DFT results

Formula	Symmetry	Theory	Calculated energy gap [eV]	lab value
VTiBr4	P2/m	r2SCAN+U+rVV10	2.02	-
LiGdF4	I41/a	PBE	4.73	-
KCu3Te2	C2/m	HSE06	1.10	-
Y2Pt2Sn	P4/mbm	PBE	0.00	-
SrRbBr3	Cmcm	HSE06	5.66	-
Ni3CuO4	Pm-3m	HSE06	1.65	-
BiTl2NaF6	C2/c	HSE06	5.16	-
SnAs2Te4	R-3m	r2SCAN+rVV10	0.25	-
MgLaNaH6	P3	HSE06	4.12	-
scheelite WCaO4	-	HSE06	5.83	-
BiTeI	P3m1	HSE06	1.60	band gap = 0.36 eV (trigonal polar layered, optical spectroscopy)
ZnEuNaO3	P6_3mc	r²SCAN	0.28	-